Calculated properties

With HSE06, we obtain for ordered Ga$_{0.75}$Al$_{0.25}$Sb in #215 (at 2 GPa) a calculated minimum direct energy gap of 1.232 eV.
With r2SCAN, we obtain for BaGeO3 in R-3 (+0.5% biaxial strain in the (11-20) plane) a mean atomic volume of 14.2 Å3/atom.
With LDA, we obtain for In$_2$N$_5$PSi$_2$Sr$_2$ in #1 a calculated minimum direct energy gap of 1.527 eV.
With MACE-MPA-0 (machine-learned potential), we obtain for Al4AsBi3 in Pmm2 (remark: without LO-TO splitting) a highest optical phonon frequency at Γ of 285 cm-1.
With MS0, we obtain for AuV$_2$ in #12 ([001] axis strained uniaxially by -2.4%) a N(E) within ~0.2 eV of E$_F$ of 1.048 states/eV per atom, an energy relative to the unstrained structure of 3.964 meV atom⁻¹ and a tension-positive uniaxial stress of -2.923 GPa.
Calculations on AlO$_4$Sb in #13 with SevenNet-l3i5 (machine-learned potential) yield a ΔH$_f$ of -2.08 eV atom⁻¹.
With HSE06+D3(BJ), we obtain for ordered CdBr$_{0.25}$Cl$_{1.75}$ in #6 a calculated band gap E$_g$ of 4.44 eV.
Calculations on ordered AlP$_{0.4}$Sb$_{0.2}$As$_{0.4}$ in #5 with vdW-DF-C09 yield a ΔH$_f$ of -0.44 eV atom⁻¹.
Calculations on GaNi$_4$Y in #65 with r2SCAN yield a mean atomic volume of 13.8 Å3/atom.
Calculations on O$_6$Ti$_3$V in #146 with TASK yield a net spin moment of 0.10 μB per atom.
Calculations on CdO$_6$V$_2$ in #38 with r2SCAN yield a ΔH$_f$ of -2.20 eV atom⁻¹.
Calculations on Ti3SbGa2N2 in P3m1 with PBEsol (remark: without LO-TO splitting) yield a highest optical phonon frequency at Γ of 591 cm-1.
Calculations on HgKPSr in #216 with r²SCAN+D3(BJ) yield a mean atomic volume of 27.7 Å3/atom.
Calculations on GeNZr$_2$ in #194 with r2SCAN yield a ρ$_{ph}$(300 K) in the ab plane of 20.19 micro-ohm cm, a phonon-limited electrical resistivity ρ$_c$ at 300 K of 45.48 micro-ohm cm, an e-ph coupling constant of 0.665 and a conduction-electron mean free path at 300 K of 4.789 nm.
With r2SCAN, we obtain for Sn2CN4 in Aea2 a mean atomic volume of 19.0 Å3/atom.
With TPSS, we obtain for ordered Mg$_{0.5}$Hg$_{0.5}$S in #31 a ΔH$_f$ of -0.77 eV atom⁻¹.
With AM05, we obtain for BaRbSb in #194 a lowest q = 0 optical phonon frequency ν$_{opt}$ (minus sign if imaginary) of 54.39 cm-1.
With r2SCAN, we obtain for Co$_2$FeGa in #123 (same cell size and shape as Co$_2$FeAl) a net spin moment of 1.28 μB per atom. In experiments on unstrained Co2FeGa (Fm-3m), the saturation moment per atom is 1.292 μB.
Calculations on TaCu5Al4 in P4/mmm with HSEsol yield a calculated band gap E$_g$ of 0.00 eV.
Calculations on V4WRu in Cmmm with HSE06 yield a mean atomic volume of 13.4 Å3/atom.
Calculations on CdF$_6$RbSb in #149 with PBEsol (remark: doubtful) yield a directionally averaged hole effective mass (harmonic mean) of 5.244 m_e.
Calculations on AsGeTi in #107 with PBEsol yield an elastic constant C$_{13}$ of 56.84 GPa, an elastic constant C$_{33}$ of 230.1 GPa, an elastic constant C$_{44}$ of 129.8 GPa, a Poisson's ratio ν$_H$ in the Hill approximation of 0.147, a longitudinal sound velocity v$_l$ (polycrystalline) of 6.190 km s⁻¹ and a transverse elastic wave velocity in the polycrystal of 3.980 km s⁻¹.
With GAM, we obtain for NaLuSb2O6 in R3 (remark: doubtful: it includes the strain energy of another functional's geometry) a ΔH$_f$ of -1.74 eV atom⁻¹.
Calculations on CsCl-type LiPd in #221 with PBEsol yield a mean atomic volume of 12.7 Å3/atom. In the lab, LiPd (Pm-3m) shows a volume of 13.31 Å³/atom (diffraction).